DFT results

| crystal | space group | case | functional | remark | result | expt. |
|---|---|---|---|---|---|---|
| orthorhombic Ta₂O₅ (tantalum oxide) | Cmmm | - | MACE-MPA-0 (machine-learned potential) | - | atomic volume 14.2 Å^3/atom | Ta2O5 (Pmmm): volume 12.73 Å³/atom (diffraction) |
| tetragonal SrPd₂As₂ (strontium palladium arsenide) | I4/mmm | strontium-site lanthanum (La(Sr)), sublattice concentration 1/5 | r²SCAN+rVV10 | - | density of states within about 0.4 eV of the Fermi energy 0.395 states/eV per atom | - |
| In4Te3 | R-3m | - | r2SCAN | - | density of states within about 0.2 eV of the Fermi energy 0.448 states/eV per atom | - |
| S₃Se₃Sn₂Zr | - | 2D form | WC | doubtful: it includes the strain energy of another functional's geometry | ΔHf -0.71 eV per atom | - |
| SSeSn | - | neutral tin-site vacancy (V(Sn)) (next to 2 S and 4 Se) in a sheet, 27-atom host supercell | PBEsol | doubtful | IP 5.89 eV | - |
| orthorhombic Al₂ClP | Pmn2₁ | 2D form, 2L | HSE06@PBE | - | calculated lowest direct band-gap energy E_dir 2.504 eV | - |
| orthorhombic ordered Zr₀.₅Ti₀.₅Si | Pmn2₁ | (100) slab, 3.7 Å thick film | LDA | - | electron work function 4.26 eV | - |
| 1T-PtSe₂ | - | 2D form, number of layers: 1 | PBE+D3(BJ) | - | calculated electronic band gap 1.35 eV | PtSe2 (1T bilayer, P-3m1): band gap 0.62 eV (few layers, film, 2 layers, scanning tunneling spectroscopy) |
| orthorhombic PtSi | Pnma | (100) slab, 8.5 Å thick film | PBE | - | ⟨dNN⟩ 2.407 angstrom; film thickness t from the outermost nuclear positions 7.454 angstrom; shortest interatomic distance 2.370 angstrom | - |
| FeNbSe4 | Cm | - | MACE-MPA-0 (machine-learned potential) | doubtful: it includes the strain energy of another functional's geometry | ΔHf -0.50 eV per atom | - |
| B2 CoGa | - | (110) slab, 12.2 Å thick film | PET-OMat-S (machine-learned potential) | - | γ_surf 1.33 J/m2 | - |
| BiPd | P63/mmc | - | rVV10 | - | density of states within about 0.2 eV of the Fermi energy 0.476 states/eV per atom; mean magnitude of the group velocity on the Fermi surface 8.577 10⁵ m/s | - |
| monoclinic GeO₁₂Si₄Sn | C2 | - | PBE | - | formation energy referenced to the C2 phases of SnSi₂O₆ and GeSi₂O₆ 4.371 meV per atom | - |
| orthorhombic ordered NbAs₀.₅P₀.₅ | Imm2 | (010) slab, 15.3 Å thick film | LDA | - | density of states within about 0.2 eV of the Fermi energy 0.450 states/eV per atom | - |
| trigonal ordered Cd₀.₇₅Zn₀.₂₅S₀.₇₅Se₀.₂₅ | P3m1 | neutral selenium-on-sulfur antisite defect (Se(S)) (site 2 of 3), 32-atom host supercell | PBE | - | mean radial shift ⟨Δr⟩ of the defect's first neighbours (negative if inward) 0.078 angstrom; maximum displacement of a host atom from its unrelaxed position 0.109 angstrom | - |
| orthorhombic ordered Ga₀.₈Al₀.₂Bi | Imm2 | (100) slab, 6.7 Å thick film | PBEsol | - | ⟨dNN⟩ 2.739 angstrom; film thickness t from the outermost nuclear positions 5.044 angstrom; shortest interatomic distance 2.733 angstrom | - |
| GaAl3N4 | P3m1 | neutral Ga-on-Al antisite (site 1 of 3), 32-atom cell | optB88-vdW | - | calculated largest energy gap near the Fermi level 3.510 eV; calculated HOMO-LUMO gap 3.510 eV | GaAl3N4 (alloy, P63mc): band gap 5.2 eV (film, doped, 295 K, photoluminescence) |
| CoNiGeSi | P4mm | (110) surface, 4.4 Å film | LDA | - | ⟨dNN⟩ 2.285 angstrom; film thickness t from the outermost nuclear positions 2.356 angstrom; shortest interatomic distance 2.208 angstrom | - |
| CsI (cesium iodide) | - | film with its surfaces parallel to the (001) planes, about 12 Å thick, with potassium in place of the outermost cesium | rSCAN | - | electron affinity (EA) 1.90 eV | - |
| body-centered cubic Nb | - | (111) slab, 4.7 Å thick film | LDA | - | electron work function 3.97 eV | work function 4.08 eV ((111) face) |
| 3R-In₂S₄Zn | - | 2D form, number of layers: 1 | r²SCAN+D3(BJ) | - | ⟨dNN⟩ 2.410 angstrom; out-of-plane distance between the outermost atoms 9.436 angstrom; lattice parameter a 3.871 angstrom | - |
| trigonal AsGa₃Sb₂ | P3m1 | neutral antimony-site vacancy (V(Sb)) (site 1 of 2), 24-atom host supercell, chemical potentials taken from the elemental phases | PET-OMat-S (machine-learned potential) | - | energy of formation 2.43 eV | - |
| Pb3SeTe2 | P-3m1 | - | PBE | - | ΔHf -0.46 eV per atom | - |
| cubic Co₃Ag intermetallic | Pm3̄m | - | PBE | - | density of states within about 0.4 eV of the Fermi energy 1.219 states/eV per atom; spin polarisation of the electronic states near the Fermi level -76.33 %; shear modulus (VRH average) 79.27 GPa; E_VRH 205.6 GPa; largest normal-mode wavenumber at the simulation cell's Brillouin-zone center 244.9 cm⁻¹; largest atomic spin magnetic moment 1.798 μB | - |
| orthorhombic BaCuO₂ (barium copper oxide) | Cmcm | - | r2SCAN | - | ΔHf -1.88 eV per atom | - |
| SnGeO2 | P4/nmm | neutral Ge vacancy, 32-atom cell | r²SCAN+rVV10 | - | mean radial shift ⟨Δr⟩ of the defect's first neighbours (negative if inward) 0.229 angstrom; maximum displacement of a host atom from its unrelaxed position 0.232 angstrom | - |
| monoclinic GeSiTi | P2/c | (001) slab, 6.0 Å thick film | PBE | doubtful: it includes the strain energy of another functional's geometry | γ_surf 1.65 J/m2 | - |
| tetragonal N₈Si₅Zr | I4̄ | neutral nitrogen-site vacancy (V(N)) (next to 3 Si), 28-atom host supercell | AM05 | - | total magnetic moment per cell 0.998 μB; largest atomic spin magnetic moment 0.171 μB | - |
| tetragonal BiCaFS₂ | P4/nmm | 2D form, number of layers: 1 | LDA | - | IP 5.20 eV | - |
| tetragonal Cs₂PbCdCl₆ (cesium lead cadmium chloride) | P4/mmm | - | HSE06@PBE | - | calculated electronic band gap 2.00 eV | - |
| tetragonal TiAu₄ intermetallic | I4/m | (110) slab, 13.7 Å thick film | r2SCAN | - | ⟨dNN⟩ 2.786 angstrom; film thickness t from the outermost nuclear positions 12.75 angstrom; shortest interatomic distance 2.718 angstrom | - |
| cubic Co₃NiSi₈ (cobalt nickel silicide) | Pm3̄m | neutral cobalt-site vacancy (V(Co)), 24-atom host supercell | r2SCAN | - | mean radial shift ⟨Δr⟩ of the defect's first neighbours (negative if inward) -0.020 angstrom; maximum displacement of a host atom from its unrelaxed position 0.021 angstrom | - |